Simulation summary

YFeAsS [P4/nmm, No. 129]; PBEsol; net magnetic moment μ: 0.46 μB per atom
CsSbO2 [C2/c, No. 15]; PBEsol; smallest interatomic separation: 1.987 Å
Li2PNO2 [Cmc21, No. 36], C dopant on a N site, C doping level: 25%; PBE+D3(BJ); total spin magnetic moment of the cell: 1 μB; largest single-site spin moment (m_max): 0.362 μB
TiVSi4 [P2/c], (001) surface, 8.7 Å film; PBE; work function φ: 4.83 eV
InAgNi [P3m1, No. 156]; MACE-MPA-0 (machine-learned potential); E_form: 0.01 eV per atom
Bi2MnTe4 [R-3m, No. 166]; r²SCAN+rVV10 (remark: not the ground state); largest single-site spin moment (m_max): 4.425 μB [lab value: ordered moment = 4.04 μB (for Mn, 10 K, neutron powder diffraction)]
SiGe [C2/m, No. 12], (100) facet, H-terminated 12.8 Å slab; PBEsol; slab thickness between the outermost non-H nuclei: 10.40 Å; shortest distance between non-H atoms: 2.353 Å
AlNb2C MAX phase [P63/mmc, No. 194], Ge dopant on an Al site, 1/8 substitution; r²SCAN; ΔE_sub: 0.22 eV
Hf2ZrS6 [C2/m]; SevenNet-l3i5+D3(BJ) (machine-learned potential); E_form: -1.68 eV per atom
PbSn2Si5 [Pm, No. 6]; PBE; E_form: 0.24 eV per atom
CaMnZn2 [P4/nmm], (100) surface, 4.0 Å film; LDA; net magnetic moment μ: 0.80 μB per atom
InTaS2 [P-6m2, No. 187], (11-20) facet, 6.6 Å thin film; PBEsol; calculated VBM–CBM gap: 0.00 eV
GeSSe, I dopant on a Se site in a sheet, 1/12 substitution; PBE (remark: doubtful); ΔE_sub: -0.57 eV
NiTiGe [Pnma, No. 62], (001) facet, 7.1 Å thin film; BLYP; work function φ: 3.66 eV
WSiC2 [R3m], (11-20) surface, 7.8 Å film; PBE; work function φ: 4.60 eV
fluorite-type CoSi2 [Fm-3m]; revTPSS; density of states within about 0.4 eV of the Fermi energy: 0.358 states/eV per atom